Computed values

- NaCl-type GaN, +1.5% equibiaxial strain in (110): hybrid DFT (HSE06) mean atomic volume 9.5 Å3/atom [observed: unstrained GaN (P63mc): volume = 11.52 Å³/atom (diffraction)]